Within DFT-r2SCAN, Ag₃CdGa₂ (P6̄2m) is found to have a volume of 17.6 Å³ per atom.
Nb₃V₃Si₂ (R32) was studied in DFT-r2SCAN, where its volume equals 14.8 Å³ per atom.
Within DFT-r2SCAN, elpasolite Cs₂NaScF₆ is found to have a volume of 17.1 Å³ per atom.
SrGaC3 (P6/mmm) was studied in DFT-r2SCAN, where its volume equals 15.2 Å³ per atom.
Sr₃Ca₂Ge₂N₆ (C2/c) was studied in DFT-HSE06, where its volume equals 16.4 Å³ per atom.
MnZrF6·5H2O (C2) was studied in r2SCAN+U+rVV10, where its volume equals 9.2 Å³ per atom.
Within r2SCAN+U, chromic oxide (C2/m) is found to have a volume of 10.3 Å³ per atom. Experiment gives Cr2O3 (R-3c) a volume of 9.65 Å³/atom (diffraction).
Within DFT-r2SCAN, KAgZn2As2Se6 (I222) is found to have a volume of 26.2 Å³ per atom.
K₅TeSe₂ (I4/m) was studied in HSE06+D3, where its volume equals 30.6 Å³ per atom.
CuSbTe (Pnma) was studied in DFT-r2SCAN, where its volume equals 28.4 Å³ per atom.
Within r2SCAN+rVV10, Hg2TeF5 (Cm) is found to have a volume of 18.0 Å³ per atom.
Within DFT-r2SCAN, CsSrH₃ (Pm3̄m) is found to have a volume of 23.0 Å³ per atom.
AgZnIn4 (P4/nbm) was studied in DFT-r2SCAN, where its volume equals 22.1 Å³ per atom.
Within DFT-r2SCAN, Gd₂MnAl₃ (P6₃/mmc) is found to have a volume of 20.5 Å³ per atom.
Within r2SCAN+rVV10, Zn₁₁Se₁₀ (P4̄m2) is found to have a volume of 23.2 Å³ per atom.
Within r2SCAN+rVV10, ordered Mg₀.₂Hg₀.₈S (I4̄m2) is found to have a volume of 24.9 Å³ per atom.